1. monoclinic NbAlO4, rhenium replacing niobium (ReNb), 1/6 substitution: optB86b-vdW total magnetic moment per cell 2.001 Bohr magnetons, largest atomic spin magnetic moment 1.375 Bohr magnetons
2. cubic VRbN2 (space group Fd-3m): GGA-PBEsol elastic tensor component C44 51.68 GPa, Hill-averaged Poisson ratio 0.349
3. tetragonal Hf3Te2 (space group I4/mmm), vanadium replacing hafnium (10-fold site), 1/15 substitution: optB88-vdW density of electronic states g(E) within roughly 0.4 eV on either side of the Fermi level 0.591 states/eV per atom
4. monoclinic Pb2SrTe3 (space group C2/m), tin replacing lead (SnPb), 1/10 substitution: r²SCAN energy of substitution 0.59 eV
5. hexagonal Zr6TeSe5 (space group P-62m): GGA-PBEsol mean atomic volume 19.9 Å3/atom
6. Ba2In2O5 (space group C2/m): GGA-PBEsol mean atomic volume 16.9 Å3/atom [experimental value: Ba2In2O5 (Ima2): volume 16.97 Å³/atom (diffraction)]
7. gamma2-Al8Mn5 (space group R3m), ruthenium replacing aluminum (RuAl) (next to 8 Al and 3 Mn), 1/16 substitution: r²SCAN energy of substitution -1.39 eV
8. (100) orthorhombic In3AsSSe2 surface (space group Pmn21), slab thickness = 4.1 Å: r²SCAN calculated band gap Eg 2.26 eV
9. orthorhombic Pt2Y3Si3 (space group Cmcm), arsenic replacing silicon (AsSi) (9-fold site), 1/18 substitution: rev-vdW-DF2 density of electronic states g(E) within roughly 0.4 eV on either side of the Fermi level 0.416 states/eV per atom
10. TiAgAl2 (space group I-4m2): MACE-MPA-0 (machine-learned potential) bulk modulus B 109 GPa
11. kagome-staircase V2Ni3O8, ruthenium replacing vanadium (Ru(V)), 1/4 substitution: HSE energy of substitution 6.88 eV
12. tetragonal Al5Cu2CoRu2 (space group P4mm), neutral cobalt-on-copper antisite (CoCu) (next to 8 Al, 5 Cu and 1 Ru), 40-site supercell: GGA-PBEsol density of electronic states g(E) within roughly 0.4 eV on either side of the Fermi level 0.506 states/eV per atom, spin polarization ratio near the Fermi energy 0.29 %
13. tetragonal RuMo2V3 (space group P4/mmm): MACE-MPA-0 (machine-learned potential) min. optical phonon freq. at Γ (imag. as negative) 103.8 cm-1
14. (100) tetragonal CaBaSb surface (space group P4/nmm), slab thickness = 7.4 Å: r²SCAN surface energy 0.47 J/m2
15. cubic Mg6SiO8 (space group Fm-3m), gold replacing magnesium (AuMg), 1/12 substitution: r²SCAN+D4 (remark: doubtful) total magnetic moment per cell 0.500 Bohr magnetons, largest atomic spin magnetic moment 0.269 Bohr magnetons
16. (100) monoclinic Al2GaMg2 surface (space group P2/m), slab thickness = 13.0 Å: rMS-RPBEl density of electronic states g(E) within roughly 0.2 eV on either side of the Fermi level 0.396 states/eV per atom
17. GaAl2PSb2 (space group Cm), Ge substituting for P, 1 in 6: r²SCAN length of lattice vector a 13.93 Å, lattice constant b 4.170 Å, c-axis length 5.984 Å, avg. dopant–NN distance (4 neighbors) 2.444 Å, volumetric strain based on volume per atom 0.741 %
18. (010) monoclinic TlKO surface (space group C2/m), slab thickness = 7.2 Å: HSE calculated lowest direct bandgap 2.050 eV
19. cubic Sn3SrBa4O12 (space group Im-3m), neutral barium interstitial (Ba(i)), 40-site supercell: r²SCAN density of electronic states g(E) within roughly 0.4 eV on either side of the Fermi level 0.573 states/eV per atom
20. Mo3Se3I (space group R-3), neutral I vacancy, 28-atom cell: r²SCAN density of electronic states g(E) within roughly 0.4 eV on either side of the Fermi level 0.471 states/eV per atom
21. monoclinic RhTa (space group P2/m): GGA-PBEsol mean atomic volume 15.4 Å3/atom
22. Co9WTa2, (0001)-oriented film, t_film ≈ 12 Å, surface ∥ parent {111}_cubic, outermost Co → Ru: GGA-PBEsol average nearest-neighbor distance 2.508 Å, vertical distance between the top and bottom atoms 10.48 Å, distance from a substituted site to the nearest host atom in the film 2.528 Å
23. orthorhombic CuBa2O3 (space group Immm), niobium replacing copper (NbCu), 1/5 substitution: HSE12s density of electronic states g(E) within roughly 0.4 eV on either side of the Fermi level 0.114 states/eV per atom
24. monoclinic Mg2Si3O8 (space group C2/m): rigid-ion Morse (force field) (remark: without LO-TO splitting) maximum zone-center phonon frequency (no LO-TO splitting) 957 cm-1
25. orthorhombic VAl2O5 (space group Cmcm): r²SCAN E_form -3.01 eV atom⁻¹
26. FeAuSb4 (space group P21/c): MACE-MPA-0 (machine-learned potential) GH 24.71 GPa, Hill Young's modulus EH 65.63 GPa, Hill-averaged Poisson ratio 0.328, longitudinal acoustic velocity (polycrystalline average) 3.284 km/s, transverse sound velocity vt of the polycrystalline aggregate 1.662 km/s, Debye temperature derived from elastic moduli 195.4 K
27. Ga6P5Sb (space group Cm), neutral P vacancy (site 1 of 3), 36-atom cell, from the pure elements: r²SCAN defect formation enthalpy ΔHf 3.04 eV
28. (111) L12 Al3Zr surface, slab thickness = 7.1 Å: TASK workfunction 4.36 eV [experimental value: Al3Zr (phase not stated): work function 3.31 eV (1400 K, approximate)]
29. triclinic InClBr2 (space group P1), tellurium replacing chlorine (TeCl) (site 2 of 2), 1/8 substitution: MACE-MPA-0+D3(BJ) (machine-learned potential) energy of substitution 2.43 eV
30. (110) tetragonal CuAuTiHf surface (space group P4mm), slab thickness = 4.6 Å: r²SCAN+SOC (remark: doubtful: it includes the strain energy of another functional's geometry) surface energy 1.77 J/m2
31. Nb3CoRu2Si3 (space group Amm2): mBEEF (remark: doubtful: it includes the strain energy of another functional's geometry) E_form -0.62 eV atom⁻¹
32. orthorhombic InAuPd3 (space group Cmcm): GAM density of electronic states g(E) within roughly 0.2 eV on either side of the Fermi level 0.410 states/eV per atom